Compound & Symmetry & Theory & Remark & Formation energy [eV per atom] & measured \\
\hline
Mg6 N2 P1 Sb1 & P4/mmm & PBE+D3(BJ) & doubtful: it includes the strain energy of another functional's geometry & -0.77 & - \\
zinc gallium sulfide & Aem2 & PET-OMAD-S (machine-learned potential) & - & -0.74 & - \\
Al3 Co1 & Imm2 & MACE-MPA-0 (machine-learned potential) & - & -0.24 & Al3 Co1 (phase not stated): formation enthalpy = -36.4 kcal/mol (298 K) \\
C2 Sc1 Tl1 Zn1 & P4̄m2 & rev-vdW-DF2 & - & 0.68 & - \\
Cl6 Ga1 Li1 Pd1 & P3̄1c & DFT (r2SCAN) & - & -1.10 & - \\
ZrNbO4 & P-4m2 & DFT (r2SCAN) & - & -3.18 & - \\
h-zirconium ruthenium phosphide & P6̄2m & MACE-MPA-0 (machine-learned potential) & - & -1.12 & - \\
Ag1 La1 O6 Sr1 Te1 & F4̄3m & PBE+D3 & doubtful: it includes the strain energy of another functional's geometry & -1.77 & - \\
Cr1 Fe3 & R3̄m & DFT (r2SCAN) & not the ground state; doubtful: it includes the strain energy of another functional's geometry & 0.35 & - \\
Nb1 O6 Sr2 Ti1 & P4/mmm & RPBE & - & -3.04 & - \\
γ-titanium monoaluminide & - & DFT-LDA & - & -0.43 & formation enthalpy = -72.7 kJ/mol \\
SnSi2CGe2 & P3m1 & rev-vdW-DF2 & - & 0.29 & - \\
Ni5 Pd1 Sn2 & Pmm2 & RPBE & doubtful: it includes the strain energy of another functional's geometry & -0.17 & - \\
S3 Se1 Sn1 Ti1 & P3m1 & DFT-LDA & doubtful: it includes the strain energy of another functional's geometry & -0.68 & - \\
copper gallium ditelluride & C2/m & DFT (PBE) & doubtful: it relaxed to a cell whose proportions differ from the given one's by over 8% & -0.10 & CuGaTe2 (I-42d): formation enthalpy = -168.2 kJ/mol \\
Ag3 Ni3 Sn2 & R3m & DFT (PBE) & - & 0.08 & - \\
Ca1 Fe1 O6 Pb1 Sr1 & F4̄3m & DFT (PBE) & - & -1.71 & - \\
O6 Sb2 Sc1 Ti1 & Pmm2 & DFT (PBE) & - & -2.15 & - \\
Ge1 O2 Zn1 & P3m1 & SevenNet-l3i5 (machine-learned potential) & doubtful: it relaxed to a cell whose proportions differ from the given one's by over 8% & -1.03 & - \\
dimagnesium silicate & I4/mmm & MACE-MPA-0 (machine-learned potential) & - & -2.59 & Mg2SiO4 (Pnma): formation enthalpy = -2174 kJ/mol (298 K) \\
potassium tetrafluoroindate & I4/mcm & SevenNet-0 (machine-learned potential) & doubtful & -2.57 & - \\
Pt3 Th1 & Pm3̄m & DFT (r2SCAN) & - & -1.12 & - \\
Ge1 O4 Si1 & C222₁ & DFT (PBEsol) & - & -2.25 & - \\
Cr1 Mo2 N3 & P6̄m2 & DFT (r2SCAN) & - & -0.43 & - \\